Simulation summary

Pd4Au5 (C2/m)
functional: EAM (force field)
volume: 16.0 Å³/atom

MgSc4Ir2 (R-3m)
functional: HSE06
volume: 19.8 Å³/atom

In3Te4 (C2/m)
functional: PBEsol
volume: 31.0 Å³/atom

BaScPd2Sb2 (P-3m1)
functional: MS-PBEl
volume: 24.6 Å³/atom

Cd8S5Se2Te (P3m1)
functional: r2SCAN
volume: 27.4 Å³/atom

RuPd2NiSi4 (Pm), +0.5% uniaxial deformation along [010]
functional: r2SCAN
volume: 13.7 Å³/atom

Au4SnGeSb2 (Imma), ordered Imma structure with 46% unlike-atom pairs
functional: PET-MAD-S 1.6 (machine-learned potential)
remark: doubtful: it relaxed to a cell whose proportions differ from the given one's by over 8%
volume: 22.1 Å³/atom

C26H18N4Ni (Cmc21)
functional: rVV10
volume: 9.2 Å³/atom
experimental value: volume = 9.38 Å³/atom (150 K, diffraction)